First-principles data

MnRhPdSn [F-43m], at 15 GPa
functional: CHGNet 0.3.0 (machine-learned potential)
cell volume per atom: 15 Å3/atom

NaYS₂ [R3̄m, No. 166]
functional: PET-MAD-S 1.6 (machine-learned potential)
cell volume per atom: 23 Å3/atom
observed: volume = 22.49 Å³/atom (302 K, diffraction)

GeSi7C8 [R3m], +0.8% biaxial strain in the (0001) plane
functional: r²SCAN
cell volume per atom: 11 Å3/atom

Li3Pb [Fm-3m]
functional: GGA-PBE
cell volume per atom: 19 Å3/atom
observed: volume = 18.69 Å³/atom (diffraction)

SnSi₅C₆ [Pm, No. 6]
functional: GFN1-xTB (tight binding)
cell volume per atom: 12 Å3/atom

Ga₅AlN₆ [P3m1, No. 156]
functional: GFN1-xTB (tight binding)
cell volume per atom: 13 Å3/atom

Cd2OTe [P3m1]
functional: PET-OMat-S (machine-learned potential)
cell volume per atom: 25 Å3/atom

ordered Mg₀.₅Zn₀.₅O [P4/mmm, No. 123], under uniaxial strain of -3% in the [100] direction
functional: rigid-ion Morse (force field)
cell volume per atom: 9 Å3/atom

ordered CdS₀.₅Se₀.₅ [Cm, No. 8], under biaxial strain of -1% in the (100) plane
functional: MACE-MPA-0+D3(BJ) (machine-learned potential)
cell volume per atom: 27 Å3/atom

Ge₂TiSnO₆ [R3m, No. 160]
functional: MACE-MPA-0 (machine-learned potential)
cell volume per atom: 13 Å3/atom

Ga₂AlN₃ [Immm, No. 71], under uniaxial strain of -0.5% in the [001] direction
functional: CHGNet 0.3.0 (machine-learned potential)
cell volume per atom: 9 Å3/atom

NbWMo₂Se₈ [P6̄m2, No. 187]
functional: rVV10
cell volume per atom: 22 Å3/atom

LaBa₂NbO₆ [P4/mmm, No. 123]
functional: GGA-PBE
cell volume per atom: 17 Å3/atom
observed: LaBa2NbO6 (C2/m): volume = 16.10 Å³/atom (diffraction)

Al₂B₂N₃P [Pmm2, No. 25]
functional: rev-vdW-DF2
cell volume per atom: 13 Å3/atom

high quartz (SiO₂)
functional: DFT-LDA
cell volume per atom: 14 Å3/atom
observed: volume = 13.23 Å³/atom (diffraction)

GeSSe [P3m1, No. 156]
functional: DFT-LDA
cell volume per atom: 20 Å3/atom

epsilon-TiO
functional: GFN1-xTB (tight binding)
cell volume per atom: 10 Å3/atom
observed: TiO (Fm-3m): volume = 9.11 Å³/atom (diffraction)

Ta₂O₅ [Pmm2, No. 25]
functional: r²SCAN
cell volume per atom: 12 Å3/atom
observed: Ta2O5 (Pmmm): volume = 12.73 Å³/atom (diffraction)

NaCl-type LaTe
functional: DFT-LDA
cell volume per atom: 32 Å3/atom
observed: volume = 33.22 Å³/atom (diffraction)

CoPtCu [I4mm, No. 107]
functional: GGA-PBE
cell volume per atom: 13 Å3/atom

Cu₂CoAl [P3̄m1, No. 164], under uniaxial strain of +0.75% in the [0001] direction
functional: PET-OMat-S (machine-learned potential)
cell volume per atom: 12 Å3/atom

Cs2CrCl4 [I4/mmm]
functional: GGA-PBE
cell volume per atom: 33 Å3/atom

Ge₂SiN₄ [I4̄2d, No. 122], under uniaxial strain of -3% in the [100] direction
functional: MACE-MPA-0+D3(BJ) (machine-learned potential)
cell volume per atom: 11 Å3/atom

stannite-type Cu₂CdSnSe₄, under uniaxial strain of +2% in the [110] direction
functional: GGA-PBEsol
cell volume per atom: 24 Å3/atom
observed: unstrained Cu2CdSnSe4 (I-42m): volume = 24.26 Å³/atom (diffraction)